Computed values

Calculations on RbFeTe2 [C2/c] with DFT-PBEsol yield an incompressibility of 17 GPa.

In the lab, BaTiO3 (rhombohedral perovskite, R3m) shows a bulk modulus of 124 GPa (175 K, high-pressure neutron powder diffraction). With PET-OMAD-S (machine-learned potential), we obtain for rhombohedral barium titanium oxide (at 16 GPa) an incompressibility of 240 GPa.

With DFT-PBEsol, we obtain for Na$_{2}$YKI$_{5}$Br [P1] an incompressibility of 9 GPa.

Calculations on NaLi$_{3}$Te$_{2}$ [P$\bar{4}$m2] with PET-MAD-S 1.6+D3(BJ) (machine-learned potential) yield an incompressibility of 27 GPa.

With DFT (LDA), we obtain for Pb$_{3}$Bi$_{2}$Te$_{6}$ [R$\bar{3}$m] an incompressibility of 44 GPa.

With vdW-DF2, we obtain for CsLiSO4 [F-43m] an incompressibility of 41 GPa.

Calculations on ScMn2Si2 [I4/mmm] with DFT-r2SCAN (remark: doubtful) yield an incompressibility of 130 GPa.

Calculations on K2Au2SeS [Pmc21] with PET-MAD-S 1.6 (machine-learned potential) yield an incompressibility of 12 GPa.

Calculations on Ba$_{2}$AuP [R$\bar{3}$m] with PET-MAD-S 1.6+D3(BJ) (machine-learned potential) yield an incompressibility of 35 GPa.

Calculations on SrNiCuZn [R3m] with MACE-MPA-0 (machine-learned potential) yield an incompressibility of 47 GPa.

Calculations on Zr$_{4}$C$_{2}$TeSe [P$\bar{6}$m2] with DFT-PBEsol yield an incompressibility of 157 GPa.

With DFT-r2SCAN, we obtain for CrVCoSi [F$\bar{4}$3m] an incompressibility of 253 GPa.

Calculations on CdMn$_{2}$TiO$_{6}$ [R3] with DFT-PBEsol yield an incompressibility of 176 GPa.

Calculations on orthorhombic Ca8SeSTe6 [Pmm2] with PET-MAD-S 1.6 (machine-learned potential) yield an incompressibility of 33 GPa.

With PET-OMat-S (machine-learned potential), we obtain for VMoSi$_{4}$C$_{6}$ [P3m1] an incompressibility of 201 GPa.

Calculations on Ta$_{2}$ZrSi$_{6}$ [C222] with PET-OMat-S (machine-learned potential) yield an incompressibility of 161 GPa.

With DFT-PBEsol, we obtain for tetragonal AgInGeS4 [I-4, No. 82] an incompressibility of 33 GPa.

Calculations on Y4ZnSi3 [P4/mmm] with PET-OMat-S (machine-learned potential) yield an incompressibility of 69 GPa.

With PET-OMAD-S (machine-learned potential), we obtain for TaNbMo$_{6}$ [Amm2] an incompressibility of 236 GPa.

Calculations on triclinic RbK3I4Br2Cl2 [P1, No. 1] with PET-MAD-S 1.6 (machine-learned potential) yield an incompressibility of 12 GPa.

With DFT-PBEsol, we obtain for AgZn2InSe4 [I-42m] an incompressibility of 59 GPa.

Calculations on HfRuNiSi$_{2}$ [I$\bar{4}$m2] with DFT-PBEsol yield an incompressibility of 203 GPa.

With DFT-PBEsol, we obtain for Hf$_{4}$ZnGaC$_{2}$ [P$\bar{6}$m2] an incompressibility of 141 GPa.

With PET-OMat-S (machine-learned potential), we obtain for Sr$_{4}$Ag$_{2}$N [I4/mmm] an incompressibility of 29 GPa.